{"compound": "GaBaO₃", "space_group": "Cmcm", "method": "r²SCAN", "maximum on-site magnetic moment [μ_B]": 0.60, "saturation magnetization [T]": 0.00, "min(E_non-FM) − EFM [meV per magnetic atom]": -4}
{"compound": "BiSn₃Nb₁₂", "space_group": "Fm3̄", "system": "spin-orbit: if heavy", "method": "derived from Eliashberg theory (on r2SCAN's linear response, with PBEsol's spin-orbit correction)", "thermodynamic critical field μ₀H_c(T = 0 K) [mT]": 603}
{"compound": "TaCs₃O₄", "space_group": "P6₃mc", "method": "PBE0, of the electrons alone, at long wavelengths", "optical birefringence": 0.030, "refractive index n": 1.590}
{"compound": "Ti₅HfN₆", "space_group": "C2/m", "method": "r²SCAN", "width of the transparency window above the lowest plasmon [eV]": 0.00, "width of the spectral range with hyperbolic behavior [eV]": 0.00, "C* value in CIELAB colour space": 50, "lightness index L*": 89, "CIELAB red–green component": -7, "yellowness (b*)": 50}
{"compound": "MgNaBr₃", "space_group": "Pnma", "system": "temperature: 300, mass of: Br, mass: 35.5", "method": "Boltzmann equation in r2SCAN, with Br's mass set to 35.5", "off-diagonal share of the phonon thermal conductivity at 300 K from r2SCAN Boltzmann transport with one atomic species assigned a different mass [%]": 42.00, "relative weight of four-phonon processes in the scattering of heat-conducting phonons at 300 K after changing the mass of one atomic species (r2SCAN Boltzmann transport) [%]": 20.0, "phonon MFP at 50% κL accumulation at 300 K from the r2SCAN BTE with the atomic mass of one element modified [nm]": 6.0, "r2SCAN phonon thermal conductivity in the a direction at 300 K from Boltzmann transport theory with one element's mass artificially altered [W/(m K)]": 1.03, "b-axis lattice thermal conductivity at 300 K (BTE, r2SCAN) with the atomic mass of one element changed [W/(m K)]": 1.04, "c-axis lattice thermal conductivity at 300 K from the Boltzmann transport equation in r2SCAN with the atomic mass of one element altered [W/(m K)]": 0.90}
{"compound": "V₃CdHgAgSr₂O₁₂", "space_group": "Ibca", "method": "r²SCAN", "bulk modulus [GPa]": 93}
{"compound": "W₂TaN", "space_group": "P4/nmm", "method": "r2SCAN, with independent particles", "k_film(365 nm)": 2.50, "film RI at 365 nm": 3.05}
{"compound": "hexagonal Ga2S3", "space_group": "P61", "method": "r²SCAN", "bulk modulus [GPa]": 38, "expt.": "Ga2S3 (Cc): bulk modulus 49 GPa (powder, high-pressure X-ray diffraction data of Lai et al.)"}
{"compound": "Bi₄Rb₃O₁₂", "space_group": "Im3̄m", "method": "r²SCAN", "root-mean-square band velocity at EF [10⁵ m/s]": 2.91, "a-axis plasma frequency [eV]": 2.36, "plasma frequency along the b axis [eV]": 2.36, "plasma frequency along the c axis [eV]": 2.36}
{"compound": "Sc₃Ho₂Se₂S₄", "space_group": "C2/m", "method": "revTPSS", "formation energy per atom [eV atom⁻¹]": -2.02}
{"compound": "MoZnSrBaO₆", "space_group": "F4̄3m", "method": "PBEsol", "formation energy per atom [eV atom⁻¹]": -2.42}
{"compound": "InGa3Se4", "space_group": "Pnma", "system": "temperature: 300", "method": "Boltzmann equation in r2SCAN+rVV10", "average lattice thermal conductivity at 300 K from the Boltzmann transport equation with r2SCAN [W/(m K)]": 5.13, "smallest principal value of the lattice thermal conductivity tensor at 300 K from r²SCAN with van der Waals interactions [W/(m K)]": 2.56, "maximum-to-minimum directional phonon thermal conductivity ratio at 300 K from vdW-corrected r²SCAN": 4, "average frequency-normalised phonon broadening at 300 K from r2SCAN including dispersion interactions [%]": 0.8, "coherence fraction κC/(κP + κC) at 300 K from r2SCAN BTE calculations [%]": 2.00}
{"compound": "hexagonal dysprosium(III) oxide", "method": "r²SCAN", "κL along the highest-κ direction at 300 K (r2SCAN, BTE) [W/(m K)]": 5.97}
{"compound": "TmBN₂", "space_group": "R3̄m", "system": "temperature: 300", "method": "r²SCAN", "κL along the highest-κ direction at 300 K (r2SCAN, BTE) [W/(m K)]": 42.72, "isotropic average of the lattice thermal conductivity tensor at 300 K without isotopic disorder (phonon Boltzmann equation, r2SCAN meta-GGA) [W/(m K)]": 33.37, "four-phonon (4ph) share of scattering among the phonons responsible for heat transport at 300 K from the Peierls–Boltzmann equation in r2SCAN [%]": 7.4, "Λ50 at 300 K (phonon BTE, r2SCAN) [nm]": 180.9, "a-axis lattice thermal conductivity at 300 K (r2SCAN, phonon BTE) [W/(m K)]": 28.53, "BTE-calculated b-direction phonon thermal conductivity κph at 300 K in r2SCAN [W/(m K)]": 28.53}
{"compound": "NaMgSb", "space_group": "P4/nmm", "method": "r2SCAN+rVV10", "mean atomic volume [A^3/atom]": 27.1, "expt.": "volume 27.57 Å³/atom (diffraction)"}
{"compound": "WBa₂O₅", "space_group": "Cmc2₁", "method": "r²SCAN", "static dielectric constant": 19.1}
{"compound": "VTaBaO₆", "space_group": "Pmc2₁", "method": "an optimally tuned hybrid (PBE-based)", "tuned percentage of short-range HF exchange [%]": 14.2, "spread of the WF selected for tuning [Å²]": 1.24}
{"compound": "CsGeTe₂", "space_group": "P2₁/c", "system": "temperature: 300", "method": "r2SCAN+rVV10", "κL along the highest-κ direction at 300 K (r2SCAN, BTE) [W/(m K)]": 0.94, "isotropic average of the lattice thermal conductivity tensor at 300 K without isotopic disorder (phonon Boltzmann equation, r2SCAN meta-GGA) [W/(m K)]": 0.68, "four-phonon (4ph) share of scattering among the phonons responsible for heat transport at 300 K from the Peierls–Boltzmann equation in r2SCAN [%]": 9.2, "Λ50 at 300 K (phonon BTE, r2SCAN) [nm]": 8.6, "a-axis lattice thermal conductivity at 300 K (r2SCAN, phonon BTE) [W/(m K)]": 0.94, "BTE-calculated b-direction phonon thermal conductivity κph at 300 K in r2SCAN [W/(m K)]": 0.47}
{"compound": "GaY₂Li₃N₄", "space_group": "P3̄m1", "method": "r²SCAN", "formation energy per atom [eV atom⁻¹]": -1.13}
{"compound": "Ta4C3S2", "space_group": "P-3m1", "method": "r2SCAN+D4", "bulk modulus [GPa]": 108}
{"compound": "VWSi4N8", "space_group": "Pmma", "method": "r²SCAN", "D_calc [g/cc]": 5.28, "ΔE vs. competing phases [meV/atom]": 55, "energy of cohesion [eV atom⁻¹]": 6.09}
{"compound": "TlAg₅Se", "space_group": "P4/nmm", "method": "rev-vdW-DF2", "magnetization M [μB per atom]": 0.00}
{"compound": "MoNbCuTe₄", "space_group": "Pbcm", "system": "temperature: 300, mass of: Cu, mass: 250.0", "method": "Boltzmann equation in r2SCAN, with Cu's mass set to 250", "κl,avg (300 K, BTE, r2SCAN, mass of one element modified) [W/(m K)]": 4.53, "largest eigenvalue of κ_lat (r2SCAN, phonon BTE, T = 300 K, one element's mass altered) [W/(m K)]": 5.33, "κ_lat along the lowest-conductivity axis (T = 300 K, BTE, r²SCAN, mass of one atomic species changed) [W/(m K)]": 3.02, "r2SCAN-BTE phonon thermal conductivity anisotropy factor (highest/lowest direction) at 300 K after changing the atomic mass of one element": 1.77, "κ_lat (avg., isotopically pure, 300 K, r2SCAN-BTE, mass of one element modified) [W/(m K)]": 4.60, "mean relative phonon linewidth at 300 K (BTE, r2SCAN, one element's mass changed) [%]": 1.05}
{"compound": "AuAg₄Sr", "space_group": "P6̄m2", "method": "PBEsol", "magnetization M [μB per atom]": 0.00}
{"compound": "La₂PbO₅(101) slab", "space_group": "Pnma", "method": "r²SCAN", "surface energy [J/m^2]": 0.83}
{"compound": "Ti₄Hg₃SrO₁₂", "space_group": "P6₃/mcm", "method": "HSE06", "calculated band gap [eV]": 2.87}
{"compound": "W2Mo2C3", "space_group": "P63/mmc", "system": "(0001) surface", "method": "PBEsol", "work function Φ [eV]": 4.62}
{"compound": "Re₄W₃Ti", "space_group": "Im3̄m", "method": "r²SCAN", "magnetization M [μB per atom]": 0.00}
{"compound": "(SF3)(BF4)", "space_group": "P-3", "system": "(11-20) surface", "method": "r2SCAN+rVV10", "surface energy [J/m^2]": 0.07}
{"compound": "WReB4", "space_group": "Pmmn", "method": "r²SCAN", "D_calc [g/cc]": 12.31, "ΔE vs. competing phases [meV/atom]": 1, "energy of cohesion [eV atom⁻¹]": 7.12, "Fermi-level density of states [per eV per atom]": 0.22}
{"compound": "Ga₂ZnGeN₄", "space_group": "Pmn2₁", "system": "temperature: 300", "method": "HSE06", "BTE-calculated κ_latt in the direction of easiest heat flow at 300 K (DFT-HSE06) [W/(m K)]": 95.09, "orientation-averaged phonon thermal conductivity at 300 K excluding phonon-isotope scattering (BTE with the HSE06 hybrid functional) [W/(m K)]": 100.51, "proportion of heat-carrying phonon scattering due to 4-phonon interactions at 300 K (Peierls-Boltzmann equation, HSE06 hybrid functional) [%]": 3.4, "cutoff MFP giving half of the total lattice thermal conductivity at 300 K by the BTE with the HSE06 hybrid functional [nm]": 607.2, "lattice thermal conductivity along the a axis at 300 K from the Boltzmann transport equation with HSE06 [W/(m K)]": 90.41, "κL along b at 300 K (BTE, HSE06) [W/(m K)]": 90.86}
{"compound": "SnK₂Cl₂F₂(010) slab", "space_group": "Pnma", "method": "r2SCAN+rVV10", "surface energy [J/m^2]": 0.18}